Task: estimate the PBEsol result for Au5 Cr3 in Cmmm, orthorhombic (+3% biaxial (001) strain at constant perpendicular cell length) (remark: not the ground state).
Answer: net magnetic moment μ 1.55 Bohr magnetons per atom

Task: estimate the r²SCAN result for Mo2 Nb4 Ta3 in P-3m1, trigonal (P = 8 GPa) (remark: doubtful).
Answer: density of states N(E) averaged over approximately EF ± 0.2 eV 0.923 states/eV per atom

Task: estimate the PET-MAD-S 1.6 (machine-learned potential) result for As3 Ga2 In2 P1 in Cmm2, orthorhombic.
Answer: volume 24.9 Å³/atom

Task: estimate the PBEsol+DMFT result for Ba2 O3 V1 in C2/m, monoclinic.
Answer: largest persistent d-electron local moment in the paramagnet 2.911 μB and maximum equal-time d-shell moment 3.001 μB

Q: What does HSE06 give for SrB2MnO6 in R-3 (spins parallel)?
A: The calculated bandgap energy is 3.66 eV.

Task: estimate the r²SCAN result for Cs2AuSb in Cmcm.
Answer: transverse elastic wave velocity in the polycrystal 0.911 km/s and Debye characteristic temperature from elastic data 87.23 K

Task: estimate the HSE06 result for Au1 Pd1 Sb2 in P-3m1, trigonal (P = 1 GPa).
Answer: calculated bandgap energy 0.00 eV

Task: estimate the PET-OMat-S (machine-learned potential) result for Ag1 I4 Ni1 in C2, monoclinic (remark: doubtful).
Answer: volume 39.6 Å³/atom

Measurements on GaAs (F-43m) find a volume of 22.59 Å³/atom (diffraction).
Q: What does PBEsol give for GaAs (gallium monoarsenide) in P63/mmc, hexagonal?
A: The volume is 19.0 Å³/atom.

Task: estimate the HSE06 result for Hf3 O1 Zn1 in Cmcm, orthorhombic.
Answer: density of states N(E) averaged over approximately EF ± 0.2 eV 0.376 states/eV per atom

Q: What does HSE06 give for In2 Sb2 Se3 Te3 in Imm2, orthorhombic (remark: doubtful: it includes the strain energy of another functional's geometry)?
A: The E_f is -0.09 eV per atom.

Task: estimate the r²SCAN result for Al1 Si1 Ta1 in P21/m, monoclinic (ε_biax = +1.5% in the (010) plane).
Answer: distance from aluminum to the furthest atom in its first coordination sphere 3.220 Å and lattice strain Δd/d0 of the (010) planes -1.298 %

Q: What does PBEsol give for Ag1 Au1 Zn2 in P4/mmm, tetragonal?
A: The density of states N(E) averaged over approximately EF ± 0.2 eV is 0.238 states/eV per atom and the mean carrier speed at the Fermi energy is 13.05 10⁵ m/s.

Task: estimate the r²SCAN result for Al1 Ni4 Ru3 in Pmmm, orthorhombic (ε_biax = -1.5% in the (001) plane).
Answer: density of states N(E) averaged over approximately EF ± 0.2 eV 1.082 states/eV per atom, ΔE vs. the undeformed cell 5.572 meV atom⁻¹ and mean in-plane stress (negative in compression) -5.053 GPa

Task: estimate the PET-MAD-S 1.6 (machine-learned potential) result for Ca2Ta2O7 (calcium pyrotantalate) in Fd-3m, cubic (-1.6% strain applied along the [111] axis).
Answer: ΔE vs. the undeformed cell 2.828 meV atom⁻¹ and axial stress under uniaxial loading (tensile positive) -4.446 GPa

Q: What does r²SCAN give for AlGaIn6N6Sb2 in Cm (on the lattice of AlGaIn6N6As2)?
A: The average nearest-neighbour interatomic distance is 2.108 Å and the average of the 4 shortest interatomic distances from the Sb site is 2.639 Å.